DFT results

formula; symmetry; system; measured; theory; calculated lowest direct band-gap energy E_dir [eV]
germanium dioxide (GeO2); No. 20; -; GeO2 (rutile, P42/mnm): band gap = 4.68 eV; PBE+D3(BJ); 3.213
bismuth selenobromide (BiSeBr); No. 62; -; BiSeBr (Pnma): smallest direct gap = 1.54 eV (film, room-temperature photoluminescence peak); HSE06@PBE; 2.353
B8 magnesium telluride; -; biaxially strained by +2% in the (10-10) plane, cell otherwise fixed; unstrained MgTe (zincblende, F-43m): band gap = 3.4 eV (direct, low temperature); GW (G0W0 from PBE); 2.845
GeSSeSn; No. 26; (001)-plane biaxial strain: +2%; -; PW91; 0.819
CsK5S6; No. 38; -; -; DFT-PBE; 1.694
AlGaO6Zn3; No. 160; uniaxial strain ε = -1.5% along [0001]; -; DFT-PBE; 1.595
monoclinic ZrO2; P21/c; +0.75% uniaxial strain along [010]; unstrained ZrO2 (monoclinic, P21/c): smallest direct gap = 5.3 eV (electron energy loss spectroscopy); DFT-r2SCAN; 4.221
GeIn3S7Sb; No. 156; -; -; r2SCAN+rVV10; 1.121